Mg2AlSbN4 in Pc by r2SCAN+rVV10 -> formation energy per atom -0.87 eV atom⁻¹
Mn-Zn compound Mn3Zn in Pm-3n, cubic by PBE -> formation energy per atom 0.13 eV atom⁻¹
magnesium zirconium antimonide Mg3Zr2Sb3 in P6_3/mcm, hexagonal by PBE -> formation energy per atom -0.35 eV atom⁻¹
Pd-In compound Pd9In in Cmmm, orthorhombic by PBE -> formation energy per atom -0.18 eV atom⁻¹; vs lab value: Pd0.9In0.1 (alloy, Fm-3m): formation enthalpy -22.61 kJ/mol, or -0.2343 eV/atom (320 K, liquid-tin solution calorimetry)
strontium chromium vanadium oxide Sr2CrVO6 in Fm-3m, cubic by r2SCAN+rVV10 -> formation energy per atom -3.00 eV atom⁻¹
Cu-Be compound CuBe3 in P6_3/mmc, hexagonal by PBE -> formation energy per atom -0.06 eV atom⁻¹
rhodium gallium silicide Rh6Ga3Si in Pmn2_1, orthorhombic by r2SCAN -> formation energy per atom -0.67 eV atom⁻¹
potassium copper nickel fluoride KCuNiF6 in F-43m, cubic by r2SCAN -> formation energy per atom -2.23 eV atom⁻¹